Calculated properties

ZnSnSSe [P6₃mc] by r²SCAN -> orientationally averaged effective hole mass (harmonic average) 0.443 m_0
Hg₃AuCa [I4mm] by HSE06 (remark: without LO-TO splitting) -> ω_max(Γ) 133 cm-1
KTcCl6 [R-3m], +1.12% shear strain between [1-100] and [11-20] by LDA -> calculated energy gap 0.00 eV
post-perovskite MgGeO₃, (100) plane strained biaxially by +2%, remaining dimensions unchanged by HSE06 -> calculated energy gap 4.37 eV [experiment: unstrained MgGeO3 (Pbca): optical gap = 5.68 eV (polycrystal, 295 K, diffuse reflectance)]
Ag₄Au₃Mg₂ [C2/m], under 20 GPa by EAM (force field) -> V/N 15.5 A^3/atom
Tl₂ScYSe₄ [P1̄], P1̄ atomic arrangement by r²SCAN -> V/N 27.7 A^3/atom
ordered Ge₂.₅Si₂.₅C₂ [R3m], under 6 GPa by r²SCAN -> lattice parameter a 3.347 Å, c 62.42 Å, mass per unit volume 4.537 g/cm3, nearest-neighbor distance averaged over all atoms 2.012 Å, minimum first-shell coordination distance d_min of Ge 1.956 Å, longest center-to-vertex distance in the Ge coordination polyhedron 2.342 Å
Mo2Ag2CoAl3 [P4mm] by r²SCAN -> V/N 15.1 A^3/atom
cubic KCdF3 [Pm-3m], on the lattice of RbCdF3 by PBEsol+D3(BJ) -> conduction-band effective mass 0.45 m_0
Hf₅Ta₄ [P3̄m1] by LDA -> density of states N(E) averaged over approximately EF ± 0.2 eV 1.329 states/eV per atom
C₁₆H₁₁ISe [P1] by HSE06+D3 -> V/N 12.1 A^3/atom
C₃H₅N₉ [P1̄], (001) biaxial strain, ε = -1.5% by r²SCAN+D3(BJ) -> conduction-band effective mass 2.33 m_0
MgCdZnSe3 [P63mc], at 1.5 GPa by PBEsol -> conduction-band effective mass 0.11 m_0
CuZn₃O [Pm3̄m] by LDA -> density of states N(E) averaged over approximately EF ± 0.2 eV 0.253 states/eV per atom
C18H10Cl2O2Se2 [P-1], at 4 GPa by r²SCAN+D3(BJ) -> calculated energy gap 1.08 eV
AlMg₃NiCe [Cmcm] by HSE06 (remark: doubtful: it relaxed to a cell whose proportions differ from the given one's by over 8%) -> calculated energy gap 0.00 eV
ZnPdO₂ [R3̄m] by LDA -> density of states N(E) averaged over approximately EF ± 0.2 eV 0.681 states/eV per atom, average Fermi velocity 3.753 10⁵ m/s
ordered In₄BiAs₀.₅P₁.₅ [Pm] by PBEsol+D3(BJ) (remark: doubtful: it includes the strain energy of another functional's geometry) -> enthalpy of formation -0.01 eV atom⁻¹
BiIn₂As [P4̄m2] by LDA -> bulk elastic modulus 47 GPa
Cu₆Sc₂Ge [C2/m], under 9 GPa by SevenNet-0 (machine-learned potential) -> V/N 13.5 A^3/atom
C2H8FN4O4P [Cc], -1% uniaxial strain along [001] by HSE06+D3 -> calculated min. direct gap 6.697 eV, E_strain 0.070 meV atom⁻¹, tension-positive uniaxial stress -0.171 GPa
MoBaF₆ [R3̄], [112̄0]–[0001] shear strain: +3.38% by PBEsol (remark: doubtful: the average over energy may be far from the value at the Fermi level itself, and can even change the other way) -> density of states N(E) averaged over approximately EF ± 0.2 eV 0.987 states/eV per atom
corundum-type In₂O₃ [R3̄c], [11̄00]–[112̄0] shear strain: +2.25% by HSE06 -> calculated energy gap 2.74 eV [experiment: unstrained In2O3 (corundum (α), R-3c): optical gap = 3.7 eV]
ZnCd₂Mg₃Se₆ [P4̄m2] by PBEsol -> enthalpy of formation -0.90 eV atom⁻¹
SrS3 [Aea2] by LDA -> V/N 23.0 A^3/atom
GaAlO₃ [C2/c] by SOGGA -> orientationally averaged effective hole mass (harmonic average) 1.986 m_0
La2Zr2O7 [Fd-3m], +1.2% biaxial strain in the (111) plane by r²SCAN -> E_strain 4.042 meV atom⁻¹, mean in-plane normal stress in the tension-positive convention 3.681 GPa
CdS [P63mc], started as P63mc by PBEsol (remark: doubtful) -> total (electronic + ionic) dielectric constant 9.7 [experiment: CdS (hexagonal, P63mc): static permittivity = 10 (at 1 MHz)]
GaCo₄Hf₃ [P4/mmm] by r²SCAN -> magnetic moment per atom 0.38 μ_B/atom
SnAl₃IrY₃Ge [P6̄] by SOGGA -> calculated energy gap 0.00 eV
PtCo₂IrSi₄ [Pmmm] by PBEsol+SOC -> magnetic moment per atom 0.14 μ_B/atom
GaCu₆Sb [Pmm2], [001]–[100] shear strain: +2.25% by AM05 -> density of states N(E) averaged over approximately EF ± 0.2 eV 0.265 states/eV per atom, E_strain 1.118 meV atom⁻¹, shearing stress 1.255 GPa